Simulation summary

Calculations on orthorhombic CsFeSnS3 (Fmm2) with r2SCAN+rVV10 yield a highest magnetic moment on any atom of 3.30 Bohr magnetons, a magnetization of 0.00 T and a ferromagnetic stabilization energy relative to the lowest competing magnetic order of -398 meV per magnetic atom.
Calculations on orthorhombic BaCrSb3 (Cmcm) with DFT-PBE yield a highest magnetic moment on any atom of 2.23 Bohr magnetons, a magnetization of 0.00 T, a magnitude of the spin polarization at the Fermi level of 0.0 % and a ferromagnetic stabilization energy relative to the lowest competing magnetic order of -83 meV per magnetic atom.
Calculations on double perovskite Sr2MgReO6 with DFT-r2SCAN yield a highest magnetic moment on any atom of 0.46 Bohr magnetons, a magnetization of 0.10 T, a magnitude of the spin polarization at the Fermi level of 100 % and a ferromagnetic stabilization energy relative to the lowest competing magnetic order of 14 meV per magnetic atom.
With DFT-r2SCAN, we obtain for Y2Co15Al2 (R-3m) a highest magnetic moment on any atom of 1.83 Bohr magnetons, a magnetization of 1.12 T and a magnitude of the spin polarization at the Fermi level of 46 %.
With r2SCAN+U, we obtain for LiCr(CO3)2 (R-3) (remark: the magnetic order is undecided) a highest magnetic moment on any atom of 2.48 Bohr magnetons, a magnetization of 0.39 T and a ferromagnetic stabilization energy relative to the lowest competing magnetic order of 0.0 meV per magnetic atom.
In the lab, MnN (theta-MnN, tetragonally distorted NaCl type, I4/mmm) shows an ordered moment of 3.3 μB (for Mn, 300 K, neutron powder diffraction). Calculations on orthorhombic MnN (Cccm) with DFT-r2SCAN yield a highest magnetic moment on any atom of 3.05 Bohr magnetons, a magnetization of 0.00 T and a ferromagnetic stabilization energy relative to the lowest competing magnetic order of -162 meV per magnetic atom.
Calculations on CaFe2Ge2 (I4/mmm) with DFT-r2SCAN yield a highest magnetic moment on any atom of 2.71 Bohr magnetons, a magnetization of 0.00 T, a magnitude of the spin polarization at the Fermi level of 0.0 % and a ferromagnetic stabilization energy relative to the lowest competing magnetic order of 0.0 meV per magnetic atom.
With r2SCAN+U, we obtain for monoclinic CsKCoO3 (P2_1/m) a highest magnetic moment on any atom of 2.84 Bohr magnetons, a magnetization of 0.00 T and a ferromagnetic stabilization energy relative to the lowest competing magnetic order of -310 meV per magnetic atom.